Calculated properties

Re6RuC in #187 by r2SCAN meta-GGA → bulk elastic modulus 392 GPa
Mg3B4O in #166 by r2SCAN meta-GGA → bulk elastic modulus 154 GPa
ThSn2O6 in Pca21 by r2SCAN meta-GGA → bulk elastic modulus 187 GPa
Sr15LaBi12Br4 in #20 by r²SCAN+rVV10 → bulk elastic modulus 32 GPa
ScBO3 in Cmcm by r2SCAN meta-GGA → bulk elastic modulus 153 GPa [experiment: ScBO3 (R-3c): bulk modulus 166 GPa (synchrotron powder XRD in a diamond anvil cell at room temperature)]
ordered Ge0.25Si0.75C in #121 by r2SCAN meta-GGA → bulk elastic modulus 218 GPa
calcium pyrovanadate in #12 by r²SCAN+U → bulk elastic modulus 79 GPa
CsHf3Sb5 in #191 by r2SCAN meta-GGA → bulk elastic modulus 24 GPa
Ba2Ca2Zn3As3F5 in #129 by r2SCAN meta-GGA → bulk elastic modulus 63 GPa
MgZn2P2 in #164 by r2SCAN meta-GGA → bulk elastic modulus 80 GPa
Cu4Zn3Ga in #229 by r2SCAN meta-GGA → bulk elastic modulus 136 GPa
RbKCdSn in Pmmn by r2SCAN meta-GGA → bulk elastic modulus 14 GPa
LiZnInAsP in Pmm2 by r2SCAN meta-GGA → bulk elastic modulus 64 GPa
BiIrSe3 in Pnma by r²SCAN+rVV10 → bulk elastic modulus 58 GPa
GaGe2Si2As in #156 by r2SCAN meta-GGA → bulk elastic modulus 79 GPa
ZnGa2SiN4 in #121 by r²SCAN+rVV10 → bulk elastic modulus 211 GPa
PaRu3C in Pm-3m by r²SCAN+rVV10 → bulk elastic modulus 273 GPa
silicon(IV) sulfide in #43 by r2SCAN meta-GGA → bulk elastic modulus 16 GPa
HfBi in #63 by r2SCAN meta-GGA → bulk elastic modulus 94 GPa
BaCu2SnTe2Se2 in #152 by r²SCAN+rVV10 → bulk elastic modulus 43 GPa
Ti4Ir3 in I4/mmm by r2SCAN meta-GGA → bulk elastic modulus 213 GPa
Nb3BN in #148 by r2SCAN meta-GGA → bulk elastic modulus 247 GPa
MgV2O5 in Cmcm by r²SCAN+U → bulk elastic modulus 111 GPa
CeNiPb in F-43m by r2SCAN meta-GGA → bulk elastic modulus 88 GPa